Volume: theory against experiment

CaSn(BO3)2 (R-3): calculated: r2SCANh 10.94 Å³/atom; GGA-PBE 11.39 Å³/atom; optB88-vdW 11.29 Å³/atom; r²SCAN 11.01 Å³/atom; GGA-PBEsol 11.03 Å³/atom | measured: 10.96 Å³/atom (diffraction)
C14 ZrOs2: calculated: SevenNet-0 (machine-learned potential) 17.08 Å³/atom; GGA-PBE 16.95 Å³/atom; GGA-PBEsol 16.48 Å³/atom; PET-OMat-S (machine-learned potential) 17.02 Å³/atom; r²SCAN 16.73 Å³/atom | measured: 16.57 Å³/atom (diffraction)
Er5Ga3 (P63/mcm): calculated: r²SCAN 25.15 Å³/atom; r2SCAN+rVV10 24.8 Å³/atom | measured: 24.96 Å³/atom (diffraction)
C6H4O2NBr (P-1): calculated: r2SCAN+rVV10 11.28 Å³/atom | measured: 11.70 Å³/atom (100 K, diffraction)
yavapaiite-type BaSn(PO4)2: calculated: r²SCAN 14.2 Å³/atom; DFT-LDA 13.56 Å³/atom; HSE 14.37 Å³/atom; GGA-PBEsol 14.12 Å³/atom; GGA-PBE 14.77 Å³/atom | measured: 14.13 Å³/atom (293 K, diffraction)
Zn2P2O7 (C2/c): calculated: HSE 11.42 Å³/atom; r2SCAN+rVV10 10.81 Å³/atom; SevenNet-0 (machine-learned potential) 11.85 Å³/atom; GGA-PBEsol 11.2 Å³/atom; r²SCAN 11.09 Å³/atom | measured: 10.96 Å³/atom (diffraction)
InP3 (R-3m): calculated: PET-MAD-S 1.6 (machine-learned potential) 20.38 Å³/atom; GGA-PBEsol 19.57 Å³/atom; r²SCAN 20.39 Å³/atom; PBE+rVV10L 20.27 Å³/atom; PET-OMat-S (machine-learned potential) 20.58 Å³/atom | measured: 19.79 Å³/atom (diffraction)
alpha-TiBr3: calculated: DFT-LDA 24.89 Å³/atom; r2SCAN+D3(BJ) 28.06 Å³/atom; rVV10 27.3 Å³/atom; rev-vdW-DF2 26.81 Å³/atom; PBE+D3(BJ) 26.51 Å³/atom | measured: 28.21 Å³/atom (diffraction)
B2O3-I (P3121): calculated: GGA-PBE 9.98 Å³/atom | measured: 9.05 Å³/atom (diffraction)
ThFe5 (P6/mmm): calculated: r²SCAN 15.26 Å³/atom; GGA-PBE 14.93 Å³/atom | measured: 15.34 Å³/atom (diffraction)
alpha-P4S3I2: calculated: r2SCAN+rVV10 28.91 Å³/atom | measured: 28.89 Å³/atom (180 K, diffraction); 29.18 Å³/atom (diffraction)
PON3H6 (P21/c): calculated: r2SCAN+rVV10 8.49 Å³/atom | measured: 9.05 Å³/atom (diffraction)